Simulation summary

scheelite-type SrMoO4 in I41/a, +4.5% biaxial strain in the (100) plane by PET-MAD-S 1.6 (machine-learned potential) -> volume 15.3 Å³ per atom; vs experiment: unstrained SrMoO4 (I41/a): volume 14.55 Å³/atom (diffraction)
D019 WCo3 in P63/mmc, -1% uniaxial strain along [0001] by PBEsol -> volume 11.1 Å³ per atom; vs experiment: unstrained WCo3 (P63/mmc): volume 11.69 Å³/atom (diffraction)
MgZrN2 in R-3m by LDA -> volume 11.0 Å³ per atom
MoRh2 in P63/mmc by N12 -> volume 14.4 Å³ per atom
A15 SnMo₃ by PET-OMAD-S (machine-learned potential) -> volume 16.2 Å³ per atom
SnTiSe₄ in P-3m1 by optB86b-vdW -> volume 24.0 Å³ per atom
AgPd₄Sr in F-43m by GAM -> volume 20.2 Å³ per atom
chalcopyrite GaCuSe₂, +1% isotropic strain within the (100) plane by PET-OMat-S (machine-learned potential) -> volume 22.8 Å³ per atom; vs experiment: unstrained GaCuSe2 (I-42d): volume 21.76 Å³/atom (293 K, diffraction)
SnTlBr₃ in R3c by vdW-DF-cx (remark: doubtful: it relaxed to a cell whose proportions differ from the given one's by over 8%) -> volume 35.8 Å³ per atom
Cd3Zn4Se7 in R3m, +1% biaxial strain in the (0001) plane by Stillinger-Weber (force field) -> volume 25.1 Å³ per atom
Ni₂IrGe₄ in R-3m by BEEF-vdW -> volume 15.9 Å³ per atom
CuMo₂ in I4/mmm by PBEsol -> volume 14.3 Å³ per atom
MoTaN₂ in Pmm2 by HSE06 -> volume 10.3 Å³ per atom
Si6CGe5 in C2 by PBEsol -> volume 18.9 Å³ per atom
GaInPAs in P3m1, -0.8% isotropic strain within the (10-10) plane by r2SCAN -> volume 24.0 Å³ per atom
ZnCd₂MgO₄ in P3m1 by LDA -> volume 13.6 Å³ per atom
ordered In₀.₅Al₀.₅P in I-42d, +3% isotropic strain within the (001) plane by LAK -> volume 24.2 Å³ per atom
SnLiRbCl₆ in P312, -1.6% isotropic strain within the (0001) plane by r2SCAN -> volume 29.7 Å³ per atom
cubic GaN, at a pressure of 3 GPa by Tersoff (force field) -> volume 11.2 Å³ per atom; vs experiment: GaN (P63mc) at ambient pressure: volume 11.52 Å³/atom (diffraction)
In₃AsS₃ in Cm by r2SCAN+D4 -> volume 27.6 Å³ per atom
AlB2N3 in I-4m2, +0.5% biaxial strain in the (001) plane by PET-OMat-S (machine-learned potential) -> volume 7.4 Å³ per atom
Zr₂ScMg in Pmm2 by PBEsol -> volume 22.4 Å³ per atom
SrLaPd6Au4 in Immm by MACE-MPA-0 (machine-learned potential) -> volume 20.1 Å³ per atom
LaAu2AgGa2 in P-3m1 by PBEsol -> volume 19.9 Å³ per atom